First-principles data

Calculations on Ba4HfSb2Se2S [R3m] with HSE06 yield a cell volume per atom of 34.0 Å3/atom.
Calculations on PbS2O7 [P-1] with r²SCAN+rVV10 yield a cell volume per atom of 13.2 Å3/atom.
With r2SCAN, we obtain for Ti2TaSi6 [Cmcm] a cell volume per atom of 14.4 Å3/atom.
In the lab, CsAu3S2 (P-3m1) shows a volume of 28.11 Å³/atom (diffraction). With HSEsol, we obtain for CsAu3S2 [P-3m1] a cell volume per atom of 29.5 Å3/atom.
With PBE, we obtain for Li7Sn [Fm-3m] a cell volume per atom of 18.7 Å3/atom.
With r²SCAN+rVV10, we obtain for Cs2NaAuF6 [I4/mmm] a cell volume per atom of 17.7 Å3/atom.
Calculations on Pt2SeBr2 [Immm] with r²SCAN+rVV10 yield a cell volume per atom of 25.4 Å3/atom.
With PBE, we obtain for CuNi2F6 [C2/m] a cell volume per atom of 11.6 Å3/atom.
Calculations on ScCoAl5 [I4/mmm] with r2SCAN yield a cell volume per atom of 16.1 Å3/atom.
Measurements on Bi4O7 (P-1) find a volume of 15.47 Å³/atom (diffraction). With r2SCAN, we obtain for Bi4O7 [P21] a cell volume per atom of 15.7 Å3/atom.
Calculations on BeCdP2Se [P21/c] with PBE yield a cell volume per atom of 20.6 Å3/atom.
When NaBiO2 (C2/c) is measured, the volume is 15.60 Å³/atom (diffraction). Calculations on NaBiO2 [Fdd2] with r²SCAN+rVV10 yield a cell volume per atom of 15.0 Å3/atom.
With r2SCAN, we obtain for Ta2GeN [P63/mmc] a cell volume per atom of 13.9 Å3/atom.
Calculations on WFe4NiAl4 [Pmmn] with r2SCAN yield a cell volume per atom of 11.9 Å3/atom.
With PBE, we obtain for BaLa2CrTe5 [I4/mcm] a cell volume per atom of 33.5 Å3/atom.
In experiments on MgGeO3 (C2/c), the volume is 10.88 Å³/atom (293 K, diffraction). With PBE, we obtain for clinoenstatite-type MgGeO3 a cell volume per atom of 11.3 Å3/atom.
With r2SCAN, we obtain for Ti5ZnGa2 [I4/mcm] a cell volume per atom of 16.1 Å3/atom.
With PBE, we obtain for Ta3Os5 [P4/mmm] a cell volume per atom of 15.7 Å3/atom.
With HSE06, we obtain for Cs2PtICl3 [Amm2] a cell volume per atom of 41.2 Å3/atom.
With r2SCAN, we obtain for BiMnO4 [I41/amd] a cell volume per atom of 14.0 Å3/atom.
With r2SCAN, we obtain for GaAlSi2O6 [Fmm2] a cell volume per atom of 16.8 Å3/atom.
With PBE, we obtain for LaGdCu7 [Cmc21] a cell volume per atom of 16.3 Å3/atom.
With r2SCAN, we obtain for Eu4NiPt3 [Pmm2] a cell volume per atom of 24.0 Å3/atom.
Calculations on Ti4ON3 [Pm-3m] with PBE yield a cell volume per atom of 9.6 Å3/atom.